| Crystal | Symmetry | System | Functional | Remark | Result | experiment |
|---|---|---|---|---|---|---|
| InAlN2 | Pmn21 | -1.5% biaxial strain in the (001) plane | PBE | - | lattice constant a 3.273 Å; lattice constant b 5.811 Å; lattice constant c 5.392 Å; density 5.499 g/cm³; mean distance to the nearest neighbour 1.949 Å; shortest distance from In to its first shell of neighbours 2.120 Å | - |
| trigonal TiMoN2 | P-3m1 | P-3m1 order with 62% unlike pairs | PBEsol | - | energy of formation -1.22 eV per atom | - |
| orthorhombic KBiZr2O6 | Pmm2 | at 10 GPa | AM05 | - | calculated smallest direct gap 3.616 eV | - |
| orthorhombic Mg2CdZn2Te5 | Imm2 | -1.5% biaxial strain in the (010) plane | r²SCAN | - | volume 31.3 Å³ per atom | - |
| tetragonal TlLiI2 | P4/mmm | - | LDA | - | mean electron mass 0.46 electron masses | - |
| monoclinic SiGe | Cm | +1.5% shear strain between [001] and [010] | HSE06@PBE | - | calculated smallest direct gap 1.050 eV | - |
| tetragonal ScSi2TaO8 | I-4m2 | -0.75% biaxial strain in the (110) plane | PBEsol | - | calculated band gap 3.66 eV | - |
| orthorhombic Ni2GeSi | Pmn21 | - | MS2 | doubtful: it includes the strain energy of another functional's geometry | energy of formation -0.37 eV per atom | - |
| hexagonal InFeO3 | P63/mmc | -3% biaxial strain in the (0001) plane, other dimensions held | PET-OMat-S (machine-learned potential) | - | energy relative to the unstrained cell 30.26 meV/atom; mean in-plane stress, positive in tension -13.99 GPa | - |
| rhombohedral HgCd4S5 | R3m | - | Stillinger-Weber (force field) | without LO-TO splitting | top optical phonon 380 cm⁻¹ | - |
| cubic MnPtNi6 | Fm-3m | +2.25% uniaxial strain along [001] | PBEsol | - | volume 11.4 Å³ per atom | - |
| orthorhombic Cu6InBi | Pmm2 | - | r²SCAN | - | energy of formation 0.10 eV per atom | - |
| rhombohedral SrAl2HfO6 | R32 | at 4 GPa | r²SCAN | - | lattice constant a 5.221 Å; lattice constant c 12.65 Å; density 6.939 g/cm³; mean distance to the nearest neighbour 1.942 Å; shortest distance from Al to its first shell of neighbours 1.839 Å; longest distance from Al to its first shell of neighbours 1.943 Å | - |
| orthorhombic HgInSnO4 | Pmc21 | - | MACE-MPA-0 (machine-learned potential) | - | volume 14.6 Å³ per atom | - |
| rhombohedral YBiCr2O6 | R3 | +2.4% biaxial strain in the (0001) plane | MACE-MPA-0 (machine-learned potential) | - | energy relative to the unstrained cell 12.33 meV/atom; mean in-plane stress, positive in tension 6.400 GPa | - |
| RhCd2 | P4/mmm | +1.6% biaxial strain in the (001) plane | r²SCAN | - | calculated band gap 0.00 eV | - |
| trigonal ZrSnS2Se2 | P3m1 | +2% uniaxial strain along [1-100] | HSE06@PBE | - | calculated smallest direct gap 2.004 eV | - |
| hexagonal MgB | P63/mmc | - | r²SCAN | - | density of states within about 0.2 eV of the Fermi level 0.221 states/eV per atom; mean Fermi velocity 11.20 10⁵ m/s | - |
| Ba2ZrTiO6 | P4mm | started as Cm | PBE | - | volume 14.3 Å³ per atom | - |
| rhombohedral CdSnSTe | R3m | - | PBE | without LO-TO splitting | top optical phonon 161 cm⁻¹ | - |
| monoclinic Pd2PSb2I | P21 | - | PET-OMat-S (machine-learned potential) | - | shear modulus (Hill average) 24.86 GPa; Young's modulus (Hill average) 67.42 GPa; Poisson's ratio (Hill average) 0.356; longitudinal speed of sound in a polycrystal 3.863 km/s; transverse speed of sound in a polycrystal 1.826 km/s; elastic Debye temperature 215.7 K | - |
| tetragonal NaAgSe | P4/nmm | +1.5% biaxial strain in the (001) plane | LDA | - | strain normal to the (001) plane -1.379 % | - |
| wurtzite aluminum antimonide | - | - | HSE06@PBE | - | calculated band gap 1.50 eV | AlSb (zincblende, F-43m): band gap = 1.58 eV (300 K) |
| trigonal WSiGe | P3212 | -0.75% uniaxial strain along [0001] | PBEsol | - | volume 14.1 Å³ per atom | - |
| rhombohedral Hg6ZnSeTe6 | R3m | - | Stillinger-Weber (force field) | - | volume 31.9 Å³ per atom | - |
| alpha-rhombohedral boron | - | +3.6% shear strain between [1-100] and [0001] | r²SCAN | doubtful | mean electron mass 0.66 electron masses | unstrained B (β-rhombohedral, R-3m): electron mass = 4.5 m_e |
| hexagonal NbCrAlC | P-6m2 | - | PET-OMAD-S (machine-learned potential) | - | volume 12.6 Å³ per atom | - |
| vacancy-ordered double perovskite rubidium hexachlorostannate | Fm-3m | - | LDA | doubtful: it includes the strain energy of another functional's geometry | energy of formation -1.69 eV per atom | formation enthalpy = -1529 kJ/mol (powder, 298 K, solution calorimetry) |
| orthorhombic ZrTiO4 (zirconium titanate) | Pmn21 | -1% biaxial strain in the (001) plane | PBE | - | mean electron mass 0.98 electron masses | - |
| Ta2W2Se5Te3 | P3m1 | +4.5% biaxial strain in the (0001) plane | rev-vdW-DF2 | doubtful: the average over energy may be far from the value at the Fermi level itself, and can even change the other way | density of states within about 0.4 eV of the Fermi level 0.391 states/eV per atom | - |
| half-Heusler lithium zinc phosphide | - | - | CHGNet 0.3.0 (machine-learned potential) | - | bulk modulus 54 GPa | - |
| tetragonal perovskite BTO | - | - | HSE06 | - | calculated band gap 3.22 eV | band gap = 3.3 eV |